{"compound": "Cs2AgInCl6 double perovskite", "space_group": "Fm-3m", "method": "revPBE+D3", "lattice constant a [Å]": 10.584, "experiment": "a = 10.47 Å (cubic double perovskite (elpasolite), 300 K, powder XRD)"}